Computed values

## rhombohedral nickel metasilicate (NiSiO3) (R-3, no. 148), -0.75% uniaxial strain along [0001]
PBEsol+U results
largest spin moment on one atom: 1.791 μB

## rhombohedral Al4PBiSb2 (R3m, no. 160)
PET-MAD-S 1.6 (machine-learned potential) results
bulk modulus: 55 GPa

## rock-salt titanium nitride (Fm-3m, no. 225), -2% biaxial strain in the (111) plane
MEAM (force field) results
remark: without LO-TO splitting
highest zone-center phonon: 568 cm-1

## BaSrAg2P2 (P-3m1)
r²SCAN results
volume: 24.7 Å³/atom

## cubic BNbO4 (F-43m, no. 216)
GGA-PBEsol results
volume: 18.2 Å³/atom
lab value: BNbO4 (I41/amd): volume = 8.81 Å³/atom (diffraction)

## tetragonal InPb (P4/mmm, no. 123), on the lattice of InSn
HSE06 results
remark: without LO-TO splitting
highest zone-center phonon: 83 cm-1

## monoclinic SrZrPb2O7 (C2, no. 5)
MS2 results
hole mass (harmonic mean over directions): 1.900 m_e

## rhombohedral InFBrI (R3m, no. 160)
rVV10 results
computed band gap: 0.32 eV

## monoclinic Bi2ScO4F (C2/m, no. 12)
BEEF-vdW results
electron effective mass: 0.44 m_e

## Pt3Cu2 (R-3m)
HSE06 results
computed band gap: 0.00 eV

## hexagonal Cr3N (P6322, no. 182), -1.5% biaxial strain in the (0001) plane
PET-OMat-S (machine-learned potential) results
volume: 9.9 Å³/atom

## rhombohedral Ca2LaNbO6 (R3, no. 146), +2% biaxial strain in the (0001) plane, other dimensions held
r²SCANh results
computed band gap: 5.04 eV